Calculated properties

formula	symmetry	system	method	remark	result	experimental value
half-Heusler ErAuSn	F-43m	-	DFT-r2SCAN	-	volume 25 Å³/atom	volume 24.02 Å³/atom (diffraction)
HBiSe2O6	-	isolated sheet	DFT-PBEsol	doubtful	electron affinity 2.4 eV	-
SrPdP	P-6m2, No. 187	-	OFR2	doubtful: it includes the strain energy of another functional's geometry	formation energy -1.1 eV/atom	-
Pb4CdS3Se2	R3m, No. 160	-	HISS	-	theoretical smallest direct gap 1.153 eV	-
La2PdCu3Sn4	C222, No. 21	-	r²SCAN+SOC	-	density of states within about 0.4 eV of the Fermi level 0.421 states/eV per atom	-
HfZrCr4	F-43m, No. 216	neutral Hf vacancy, 24-atom host supercell, chemical potentials taken from the elemental phases	PET-OMat-S (machine-learned potential)	-	formation energy 4.4 eV	-
ZrS2	-	slab model of the (001) surface, approximately 13 Å thick, with Te on the outermost S sites	DFT (LDA)	-	work function 5.4 eV	-
Cs2SCl4Br2(101) surface	I4/mmm, No. 139	11.9 Å thick layer	r²SCAN+D3(BJ)+SOC	-	ionization potential 6.3 eV	-
full-Heusler Sr2AuBi	-	-	DFT-HSE06	-	theoretical smallest direct gap 0.638 eV	-
Zn8S5Te3	P3m1, No. 156	substitutional Cd on the Zn site (site 6 of 8), 1 in every 32 substituted	DFT-r2SCAN	-	substitution energy 0.2 eV	-
Hf3TaSe8	P-3m1, No. 164	neutral Ta-on-Hf antisite (site 1 of 2), 36-atom supercell	r²SCAN+rVV10	-	density of states within about 0.4 eV of the Fermi level 0.314 states/eV per atom	-
Sr2CdO3	Immm, No. 71	-	sX-LDA	doubtful	hole mass (harmonic mean over directions) 1.191 m_e	-
Y3Cu4Si2(110) surface	C2/m, No. 12	7.6 Å thick layer	MS1	-	work function 3.8 eV	-
MgCdZn2O4	Cmmm, No. 65	neutral Mg-on-Zn antisite, 32-atom supercell	DD-r²SCANH	-	theoretical widest gap near the Fermi level 3.756 eV; theoretical gap between filled and empty levels 3.756 eV	-
HfZrS3Se	C2/m, No. 12	isolated sheet, 1-layer-thick film	DFT (LDA)	-	hole mass (harmonic mean over directions) 0.192 m_e	-
AgAlS2	P3m1, No. 156	substitutional Fe on the Ag site, 1 in every 9 substituted	MS1	doubtful: it includes the strain energy of another functional's geometry	substitution energy 0.7 eV	-